Computed values

Formula, Symmetry, Case, observed, Functional, Result
orthorhombic Cu2GeSe3, Imm2, -, "Cu2GeSe3 (Cc): volume 21.48 Å³/atom (293 K, diffraction)", PET-MAD-S 1.6 (machine-learned potential), cell volume per atom 21.6 Å3/atom
intermetallic TiCu2Al, Fm-3m, +3% axial strain in the [110] direction, -, HISS, minimum optical phonon frequency ω_min at the Γ point (imaginary modes negative) 138.6 cm-1
Mg5ZnSSe2Te3, Pm, -, -, DFT (PBEsol), ΔHf -0.93 eV atom⁻¹
BaGa4Al3, P4/mmm, -, -, PET-OMat-S (machine-learned potential), bulk modulus 51 GPa